Compound & Symmetry & Case & Functional & Theoretical lowest direct bandgap [eV] & experiment \\
\hline
LiCdPO₄ & I4̄ & +1.6% biaxial strain in the (110) plane, other dimensions held & HSE06@PBE & 5.303 & - \\
wurtzite CuI & P6₃mc & +3% uniaxial strain along [0001], other dimensions held & PBEsol0 & 2.370 & unstrained CuI (F-43m): band gap 2.95 eV (298 K) \\
cubic GeTe & - & - & r2SCAN & 0.153 & - \\
ordered In₁.₅Al₀.₅O₃ & R3 & - & PBE & 1.731 & - \\
K₂BiNbO₆ & Fm3̄m & - & HSE06@PBE & 2.199 & - \\
HCdOF & P6₃mc & - & HSE06@PBE & 3.819 & - \\
Ga3Al2P4As & Cm & +2% uniaxial strain along [001] & HSE06@PBE & 2.512 & - \\
anatase-type ZrO2 & I41/amd & - & r2SCAN & 4.722 & ZrO2 (monoclinic, P21/c): smallest direct gap 5.3 eV (electron energy loss spectroscopy) \\